Calculated properties

ilmenite-type manganese metastannate (R-3), at 3 GPa; DFT (PBEsol); lattice constant a: 5.336 Å; lattice constant c: 14.28 Å; density: 6.269 g/cm³; mean distance to the nearest neighbour: 2.050 Å; shortest distance from Mn to its first shell of neighbours: 2.087 Å; longest distance from Mn to its first shell of neighbours: 2.294 Å; vs experimental value: MnSnO3 (R-3) at ambient pressure: a = 5.359, c = 14.505 Å (diffraction)
SnSiO<sub>4</sub> (C2), at 4.5 GPa; DFT (PBE); lattice constant a: 4.903 Å; lattice constant b: 9.165 Å; lattice constant c: 8.303 Å; density: 3.757 g/cm³; mean distance to the nearest neighbour: 1.701 Å; shortest distance from Si to its first shell of neighbours: 1.616 Å
Ga<sub>3</sub>PAs<sub>2</sub> (P3m1); DFT (PBE); lattice constant a: 4.005 Å; lattice constant c: 9.810 Å; density: 4.751 g/cm³; mean distance to the nearest neighbour: 2.433 Å; shortest distance from P to its first shell of neighbours: 2.388 Å; longest distance from P to its first shell of neighbours: 2.432 Å
AlNbN<sub>2</sub>Br<sub>2</sub> (Pm), under biaxial strain of -0.5% in the (100) plane; PBE+D3(BJ); lattice constant a: 5.637 Å; lattice constant b: 3.244 Å; lattice constant c: 5.634 Å; density: 4.968 g/cm³; mean distance to the nearest neighbour: 2.183 Å; shortest distance from N to its first shell of neighbours: 1.913 Å
PbCdSeTe (P3m1); DFT (LDA); lattice constant a: 4.300 Å; lattice constant c: 8.530 Å; density: 6.396 g/cm³; mean distance to the nearest neighbour: 2.766 Å
HfZr<sub>3</sub>Mo<sub>2</sub>N<sub>6</sub> (P-3m1), under biaxial strain of -0.5% in the (11-20) plane; DFT (PBEsol); lattice constant a: 3.001 Å; lattice constant c: 17.15 Å; density: 8.996 g/cm³; mean distance to the nearest neighbour: 2.224 Å; shortest distance from Zr to its first shell of neighbours: 2.286 Å; longest distance from Zr to its first shell of neighbours: 2.306 Å
ScCu2InO4 (P-3m1); DFT (LDA); lattice constant a: 3.210 Å; lattice constant c: 11.31 Å; density: 5.770 g/cm³; mean distance to the nearest neighbour: 1.876 Å
Rb2AgAsI6 (Fm-3m), at 2 GPa; DFT (PBE); lattice constant a: 11.46 Å; density: 4.916 g/cm³; mean distance to the nearest neighbour: 3.084 Å; mean distance from the Rb site to its 12 nearest neighbours: 4.053 Å
K<sub>4</sub>InTaCl<sub>12</sub> (R-3m), under biaxial strain of -3% in the (0001) plane; DFT (PBEsol); lattice constant a: 6.832 Å; lattice constant c: 35.92 Å; density: 3.010 g/cm³; mean distance to the nearest neighbour: 2.584 Å; shortest distance from Ta to its first shell of neighbours: 2.353 Å; longest distance from Ta to its first shell of neighbours: 2.353 Å
RuNi<sub>2</sub>Cu<sub>2</sub> (C2/m); DFT (PBEsol); lattice constant a: 7.950 Å; lattice constant b: 3.547 Å; lattice constant c: 5.660 Å; density: 10.01 g/cm³; mean distance to the nearest neighbour: 2.491 Å; β of the conventional cell: 134.1 °
W<sub>6</sub>AlSiC<sub>4</sub> (P-6m2), +2% [1-100] uniaxial strain; DFT (PBEsol); lattice constant a: 3.107 Å; lattice constant c: 17.74 Å; density: 13.68 g/cm³; mean distance to the nearest neighbour: 2.218 Å; shortest distance from W to its first shell of neighbours: 2.088 Å; longest distance from W to its first shell of neighbours: 2.217 Å
Ni<sub>3</sub>TeP<sub>3</sub>Cl<sub>3</sub> (R3), +0.8% [0001] uniaxial strain; PBE+D3(BJ); lattice constant a: 5.808 Å; lattice constant c: 20.25 Å; density: 4.236 g/cm³; mean distance to the nearest neighbour: 2.256 Å; shortest distance from Ni to its first shell of neighbours: 2.122 Å; longest distance from Ni to its first shell of neighbours: 2.411 Å